Simulation summary

crystal & symmetry & system & theory & remark & computed E$_g$ (direct) [eV] & measured \\
\hline
Rb$_4$HCl$_3$ & Cmmm, #65 & - & HSE06 & - & 4.921 & - \\
Li2GeF6 & P-31m & - & PBEsol & - & 6.164 & - \\
Ge$_5$S$_3$Te$_2$ & C2/m, #12 & - & HSE06 & - & 0.630 & - \\
KLaTi2O6 & C2/m & - & r2SCAN & - & 3.980 & - \\
TiSnSSe3 & P3m1 & at 1.5 GPa & HSE06 & - & 0.968 & - \\
Fe$_2$BiSbO$_8$ & Immm, #71 & uniaxially strained by +2.4% along [100] & r²SCAN+SOC & - & 0.997 & - \\
Sc2GaAlN4 & I-4 & - & PBEsol & - & 2.828 & - \\
Be$_2$ZnSe$_3$ & Cc, #9 & - & DD-r²SCANH & - & 4.351 & - \\
AgF & P6$_3$/mmc, #194 & - & MS-B86bl & doubtful: the gap is so narrow that the bands may be crossed or inverted & 0.477 & AgF (Fm-3m): smallest direct gap 4.63 eV (single crystal, direct transition at zone centre) \\
B$_7$NP$_6$ & I$\bar{4}$m2, #119 & uniaxially strained by -2.4% along [001] & B3PW91 & - & 1.713 & - \\
MgCd4SeTe4 & Imm2 & - & B3PW91 & - & 1.968 & - \\
Ga$_2$PSb & Cm, #8 & at the lattice parameters of Ga$_2$AsSb & HSE06 & - & 0.697 & - \\
hexagonal delafossite YCuO$_2$ & - & (0001) plane strained biaxially by -1% & QSGW & - & 5.296 & - \\
Al$_2$B$_5$N$_6$P & R3m, #160 & (0001) plane strained biaxially by +1.5% & r2SCAN & - & 1.548 & - \\
GeH$_2$ & P4$_3$2$_1$2, #96 & - & HISS & - & 2.330 & - \\
Na$_2$PdC$_2$ & P$\bar{3}$m1, #164 & uniaxially strained by -1.2% along [0001] & GLLB-SC & - & 2.417 & unstrained Na2PdC2 (P-3m1): smallest direct gap 2.09 eV (powder, diffuse reflectance) \\